{"formula": "Y5Mo2O12", "sg": "C2/m", "experiment": "volume = 13.10 Å³/atom (diffraction)", "xc": "r2SCAN+rVV10", "V/N [A^3/atom]": 13}
{"formula": "Co₂GeS₄", "sg": "Pnma", "xc": "DFT (r2SCAN)", "remark": "the magnetic order is undecided", "magnetic moment [μB/atom]": 0.3}
{"formula": "Zn₃Cd₂Ru₄Zr₃Sc₆", "sg": "P3̄m1", "xc": "r2SCAN+rVV10", "magnetic moment [μB/atom]": 0.0}
{"formula": "SnCr₂Te₅", "sg": "Cmcm", "xc": "r2SCAN+rVV10", "maximum local moment m_max [μ_B]": 3.02, "magnetization [T]": 0.28, "absolute value of the spin polarization at EF [%]": 32, "FM stabilisation energy against the most favourable competing order [meV per magnetic atom]": 14}
{"formula": "Cu₂Co₃H₃", "sg": "I4/mmm", "xc": "DFT (r2SCAN)", "formation energy [eV per atom]": 0.1}
{"formula": "LiSiBO4", "sg": "R3", "xc": "DFT (r2SCAN)", "calculated Eg^dir [eV]": 7.10}
{"formula": "magnesium zirconate", "sg": "R3c", "xc": "diffusion Monte Carlo on cohesion (with LDA's fixed nodes)", "DMC atomization energy per atom [eV per atom]": 6.63}
{"formula": "Mn₃S₄", "sg": "Cmmm", "xc": "r2SCAN+rVV10", "V/N [A^3/atom]": 18}
{"formula": "IrBiO₃", "sg": "Cmcm", "xc": "r2SCAN+rVV10", "V/N [A^3/atom]": 12}
{"formula": "ZnBiLaO₄", "sg": "P2₁", "case": "spin-restricted", "xc": "r2SCAN+rVV10", "V/N [A^3/atom]": 16}
{"formula": "Mn₂MoC₂", "sg": "Cmcm", "xc": "DFT (r2SCAN)", "V/N [A^3/atom]": 10}
{"formula": "SnNi₂O₅", "sg": "C2/c", "xc": "r2SCAN+U+rVV10", "maximum local moment m_max [μ_B]": 1.16, "magnetization [T]": 0.28, "absolute value of the spin polarization at EF [%]": 100, "FM stabilisation energy against the most favourable competing order [meV per magnetic atom]": 20}
{"formula": "AgMoAsS", "sg": "R3m", "xc": "r2SCAN+rVV10", "modulus of rigidity (G) [GPa]": 41, "E [GPa]": 108}
{"formula": "Cs₂Na₂Tc₂O₁₁P₂", "sg": "P1̄", "xc": "hybrid DFT (HSE06)", "magnetic moment [μB/atom]": 0.0}
{"formula": "Sn₂InAs(122) slab", "sg": "Pmmn", "xc": "r2SCAN+rVV10", "surface formation energy [J m-2]": 0.7}
{"formula": "BiCo₅Ti", "sg": "P3̄", "xc": "DFT (r2SCAN)", "V/N [A^3/atom]": 14}
{"formula": "SnCuW₂", "sg": "Pmm2", "xc": "DFT (r2SCAN)", "magnetic moment [μB/atom]": 0.0}
{"formula": "PuCmFe4", "sg": "P-3m1", "xc": "DFT (r2SCAN)", "crystallographic density Dx [g cm⁻³]": 11.85, "ΔE vs. competing phases [meV per atom]": 38, "crystal binding energy relative to isolated atoms [eV per atom]": 4.25, "electronic DOS g(EF) [per eV per atom]": 1.23}
{"formula": "NbCoB", "sg": "P-62m", "xc": "DFT (r2SCAN)", "V/N [A^3/atom]": 11}
{"formula": "TaMgSbO₆", "sg": "Pna2₁", "xc": "r2SCAN+rVV10", "formation energy [eV per atom]": -2.6}
{"formula": "hexagonal diiron phosphide(202̄1) slab", "xc": "DFT (r2SCAN)", "surface formation energy [J m-2]": 1.6}
{"formula": "Ca₄SiO₂", "sg": "Cmmm", "xc": "DFT (r2SCAN)", "V/N [A^3/atom]": 21}
{"formula": "Ga₃InN₄", "sg": "P6₃mc", "experiment": "Ga3InN4 (alloy, P63mc): band gap = 2.55 eV (film, 105 nm, 295 K, optical transmission)", "xc": "hybrid DFT (HSE06)", "calculated VBM–CBM gap [eV]": 2.3}
{"formula": "Mn2WO7", "sg": "P21/c", "xc": "r2SCAN+U+rVV10", "maximum local moment m_max [μ_B]": 2.51, "magnetization [T]": 0.00, "FM stabilisation energy against the most favourable competing order [meV per magnetic atom]": -18}
{"formula": "Ba₂C", "sg": "C2/m", "xc": "DFT (r2SCAN)", "V/N [A^3/atom]": 38}
{"formula": "rh-indium(III) oxide", "experiment": "density = 7.31 g/cm³ (rhombohedral, calculated from the unit cell); In2O3 (cubic, Ia-3): cohesive energy = 4.4626 eV per atom (0 K)", "xc": "DFT (r2SCAN)", "crystallographic density Dx [g cm⁻³]": 7.23, "ΔE vs. competing phases [meV per atom]": 21, "crystal binding energy relative to isolated atoms [eV per atom]": 4.49}
{"formula": "YMnSiO5", "sg": "C2/c", "xc": "DFT (r2SCAN)", "V/N [A^3/atom]": 11}
{"formula": "CoTi2Te5", "sg": "P-1", "xc": "r2SCAN+rVV10", "V/N [A^3/atom]": 25}
{"formula": "GaZnCuS₃", "sg": "C222", "xc": "DFT (r2SCAN)", "V/N [A^3/atom]": 19}
{"formula": "ZnCoO2", "sg": "I-42d", "xc": "r2SCAN+U", "maximum local moment m_max [μ_B]": 2.47, "magnetization [T]": 0.00, "FM stabilisation energy against the most favourable competing order [meV per magnetic atom]": -37}
{"formula": "SnCdCaGeTe₄", "sg": "Pmmm", "xc": "r2SCAN+rVV10", "V/N [A^3/atom]": 29}
{"formula": "Sn₂SiO₆", "sg": "P4₂22", "xc": "r2SCAN+rVV10", "formation energy [eV per atom]": -2.1}